Calculated properties

Mo2S3Se (P21/m), +1% uniaxial strain along [010] by PBE+D3(BJ) (remark: doubtful) => me* 0.88 m_0
lead niobate (PbNb2O6) (No. 146), +1.5% biaxial strain in the (0001) plane, other dimensions held by GLLB-SC (remark: doubtful) => me* 4.59 m_0
aluminium thiophosphate (AlPS4) (No. 23) by rev-vdW-DF2 => calculated band-gap energy 2.20 eV
Sn6Cr2Mo (No. 21) by PET-OMat-S (machine-learned potential) (remark: not the ground state) => heat of formation 0.32 eV/atom
MgGeN2 (P21/c), +2% biaxial strain in the (010) plane, other dimensions held by HSE06 => calculated lowest direct band-gap energy E_dir 3.456 eV; vs experimental value: MgGeN2 (Pna21): band gap = 4.28 eV (film, optical transmittance)
LuScSe3 (No. 167) by PBE => density 5.583 g/cm^3, mean nearest-neighbor separation 2.604 Å, a 7.179 Å, unit-cell parameter c 18.27 Å, average Se-site bond length (3 nearest neighbors) 2.700 Å
magnesium metagermanate (MgGeO3) (No. 12), +1.5% biaxial strain in the (001) plane by HSE06@PBE => calculated band-gap energy 4.32 eV; vs experimental value: unstrained MgGeO3 (Pbca): optical gap = 5.68 eV (polycrystal, 295 K, diffuse reflectance)
SnSi4C2Ge3 (No. 8), -1% uniaxial strain along [001] by PBEsol => mean atomic volume 17.1 Å3/atom